Computed values

Within PW91, N2 O1 Ti2 [Cmc2₁] is found to have a volume per atom of 16.7 Å³/atom.
Within DFT (PBE), ordered InSb₀.₂₅As₀.₇₅ [P3m1] (-1.6% isotropic strain within the (0001) plane) is found to have a volume per atom of 30.9 Å³/atom.
PbAl2TiO6 [I-42m] (at 10 GPa) was studied in DFT (PBE), where its effective mass of electrons equals 1.42 mₑ.
Within DFT (PBE), ordered Ge₀.₇Si₀.₃ [R3m] (+0.8% isotropic strain within the (10-10) plane) is found to have a lattice parameter along the a axis of 4.010 Å, a lattice parameter c of 49.45 Å, a calculated density of 4.263 g cm⁻³, a mean nearest-neighbor separation of 2.441 Å, a minimum distance from Si to its nearest neighbors of 2.378 Å and a longest center-to-vertex distance in the Si coordination polyhedron of 2.460 Å.
Within r2SCAN+SOC, Cd2Bi [P63/mmc] (at 1.5 GPa) (remark: doubtful) is found to have a density of states within about 0.2 eV of the Fermi energy of 0.480 states/eV per atom.
Within DFT (PBEsol), Br1 Cu1 Lu1 N1 [P3m1] (lattice fixed to that of LuCuNI) is found to have a mean nearest-neighbor separation of 2.169 Å.
Ge2SbGaTe5 [P3m1] (+3% biaxial strain in the (0001) plane) was studied in DFT (PBE) (remark: doubtful), where its density of states within about 0.2 eV of the Fermi energy equals 0.201 states/eV per atom.
GeSnO3 [Pm-3m] was studied in DFT (PBE), where its calculated density equals 5.997 g cm⁻³, its mean nearest-neighbor separation equals 2.191 Å, its lattice parameter along the a axis equals 4.047 Å and its Sn-site bond length averaged over the 6 nearest neighbours equals 2.023 Å.
Within DFT (PBE), Hg2 P2 Pb1 [P-4m2] is found to have a volume per atom of 24.1 Å³/atom.
Within r2SCAN meta-GGA, Ga1 In1 N1 Sb1 [P3m1] is found to have a density of states within about 0.2 eV of the Fermi energy of 0.180 states/eV per atom.
InAlO3 [P63/mmc] was studied in HSE06@PBE, where its theoretical electronic band gap equals 4.01 eV.
Within DFT-LDA, L12 Fe₃Ga (magnetic ordering: ferromagnetic) is found to have a volume per atom of 11.2 Å³/atom. Experiment gives Fe3Ga (Pm-3m) a volume of 12.67 Å³/atom (diffraction).
Within PET-OMat-S (machine-learned potential), ordered Ta₀.₂₅Nb₀.₇₅As₀.₅P₀.₅ [Pmm2] (uniaxial [001] strain of -1.2%) is found to have a volume per atom of 16.9 Å³/atom.
Within PBE+rVV10L, ordered W₀.₂₅Mo₀.₇₅O₃ [Pm] is found to have an effective mass of electrons of 0.95 mₑ.
Within GLLB-SC, open-framework elemental silicon (Si24) [Cmcm] is found to have an effective mass of electrons of 0.31 mₑ. As measured, Si (phase not stated) has an electron mass of 0.19 m_e (smallest effective mass).
Within DFT (PBEsol), Al4 Ca1 Mg1 O8 [F-43m] (remark: without LO-TO splitting) is found to have an ω_max(Γ) of 803 cm⁻¹.
Within CHGNet 0.3.0 (machine-learned potential), BaSrTi2O6 [P4/mmm] (+2.4% biaxial strain in the (100) plane, other dimensions held) is found to have an energy relative to the unstrained structure of 15.78 meV/atom and a mean in-plane normal stress in the tension-positive convention of 7.843 GPa.
Within PET-MAD-S 1.6 (machine-learned potential), rutile-type magnesium difluoride (-1.5% isotropic strain within the (001) plane) is found to have an energy relative to the unstrained structure of 3.104 meV/atom and a mean in-plane normal stress in the tension-positive convention of -3.128 GPa.
Within DFT (PBE), Hf1 O5 W1 [Pmn2₁] (+2% isotropic strain within the (100) plane) is found to have a volume per atom of 14.9 Å³/atom.
Within PET-OMat-S (machine-learned potential), D019 Fe3Sn [P63/mmc] (-0.5% biaxial strain in the (0001) plane) is found to have an energy relative to the unstrained structure of 0.585 meV/atom and a mean in-plane normal stress in the tension-positive convention of -1.348 GPa.
Within DFT (PBEsol), ordered Sc₀.₅Ga₀.₅YN₂ [P-42m] (remark: without LO-TO splitting) is found to have an ω_max(Γ) of 595 cm⁻¹.
ScPO₄ (scandium orthophosphate) [I-4] was studied in HSE06 hybrid DFT, where its theoretical E_g (direct) equals 6.694 eV.
Within HSE06 hybrid DFT, O9 Pb3 Sn1 Ti2 [P4mm] (-0.75% isotropic strain within the (001) plane) is found to have a theoretical electronic band gap of 2.89 eV.
Nb1 O8 Sc1 Si2 [I-4m2] was studied in RPBE, where its reciprocal of the direction-averaged inverse hole effective mass equals 2.468 mₑ.